First-principles data

crystal; space group; system; functional; remark; result; measured
Ba3ZnP2O; P4/mmm, #123; -; PBEsol+U; -; harmonic average of the effective mass of holes over crystal directions 0.314 m_0; -
Ba6AgIn; P-6m2, #187; -; DFT (PBEsol); doubtful; volume 42 Å³/atom; -
brannerite-type CuV2O6; C2/m; -; PBE+D2; not the ground state; largest local magnetic moment (spin contribution) 0.000 μ_B; CuV2O6 (P-1): ordered moment 0.72 μB (for Cu, assuming one of two possible magnetic structures, extrapolated to 0 K, by neutron diffraction, on a powder)
InGa3N4; Pm, #6; [010] axis strained uniaxially by +1%; DFT (PBE); -; "cell length a 5.375 Å; b-axis lattice constant 3.334 Å; c-axis lattice parameter 5.735 Å; ρ 6.141 g/cm³; average nearest-neighbor distance 1.988 Å; min. Ga–1NN distance 1.927 Å"; -
Ge3Si3N8; Pm; +2.25% biaxial strain in the (001) plane; HSE06@PBE; -; calculated bandgap energy 4.4 eV; -
tetragonal indium monotelluride; I4/mcm, #140; [110] axis strained uniaxially by -2.25%; BLYP; -; volume 38 Å³/atom; unstrained InTe (Fm-3m): volume 29.22 Å³/atom (diffraction)
RbLi6BiO6; R-3m; on the lattice of KLi6BiO6; revPBE+D3(BJ); -; harmonic average of the effective mass of holes over crystal directions 1.730 m_0; -
Fe3Co10Pt; P3m1, #156; under biaxial strain of -2% in the (0001) plane; DFT (PBEsol); -; volume 11 Å³/atom; -
Sr2GaNbO6; P4/mmm; +3.6% shear strain between [100] and [001]; DFT (PBEsol); -; calculated E_g (direct) 1.454 eV; unstrained Sr2GaNbO6 (I4/m): band gap 3.8 eV (powder, diffuse reflectance)
WMoO4; P-6m2, #187; -; r2SCAN+rVV10; -; bulk modulus B_0 117 GPa; -
La2CoNbS6; P4/mmm; -; MACE-MPA-0 (machine-learned potential); -; "modulus of rigidity (Hill average) 24.06 GPa; Young's modulus (Voigt–Reuss–Hill average) 65.99 GPa; elastic stiffness coefficient c11 124.9 GPa; elastic stiffness coefficient c12 75.69 GPa; elastic stiffness coefficient c13 55.76 GPa; elastic stiffness coefficient c33 144.9 GPa"; -
PZT 50/50 (Pb2ZrTiO6); Pmm2, #25; -; DFT (PBE); doubtful; average electron effective mass 1.04 m_0; -
B2 AuMg; -; -; PW91; -; electronic DOS in a window of about ±0.2 eV centered on the Fermi energy 0.271 states/eV per atom; -
Mg3Zn5S7Se; P3m1, #156; under biaxial strain of -1% in the (11-20) plane; DFT (PBEsol); -; volume 21 Å³/atom; -
LuTlSSe; R3m; -; MACE-MPA-0 (machine-learned potential); -; volume 27 Å³/atom; -
metallic lead (Pb); Fm-3m, #225; -; DFT (PBEsol); -; calculated bandgap energy 0.0 eV; band gap 0 eV (a metal, no gap)
AuNi2Sn; P-6m2, #187; -; SevenNet-l3i5 (machine-learned potential); -; softest optical mode frequency at q = 0 (negative if unstable) 89.94 cm^-1; -
Ba2TiSnO6; Pmm2, #25; under biaxial strain of -1% in the (001) plane; DFT (PBE); -; "strain energy per atom 2.697 meV/atom; mean in-plane normal stress in the tension-positive convention -2.927 GPa"; -
SnSi4; C2/m; on the lattice of GeSi4; DFT (PBEsol); -; "average nearest-neighbor distance 2.323 Å; average Sn-site bond length (4 nearest neighbors) 2.539 Å"; -
CaFeSi2O6 hedenbergite; -; in the ferromagnetic phase; AM05; -; magnetic moment 0.4 Bohr magnetons per atom; -
Cu2InGaO4; P-3m1, #164; -; AM05; -; average electron effective mass 0.46 m_0; -
Ge5C7; P3m1, #156; -3% equibiaxial strain in (0001), other strain components zero; GFN1-xTB (tight binding); -; "electronic DOS in a window of about ±0.4 eV centered on the Fermi energy 0.180 states/eV per atom; strain energy per atom 28.78 meV/atom; mean in-plane normal stress in the tension-positive convention -14.35 GPa"; -
WVTe4; -; nanosheet; DFT (r2SCAN); doubtful; work function Φ 4.9 eV; -
TiNbO4; Cmmm, #65; [001] axis strained uniaxially by +2%; PET-OMat-S (machine-learned potential); -; "strain energy per atom 3.920 meV/atom; uniaxial tensile stress (negative in compression) 5.262 GPa"; -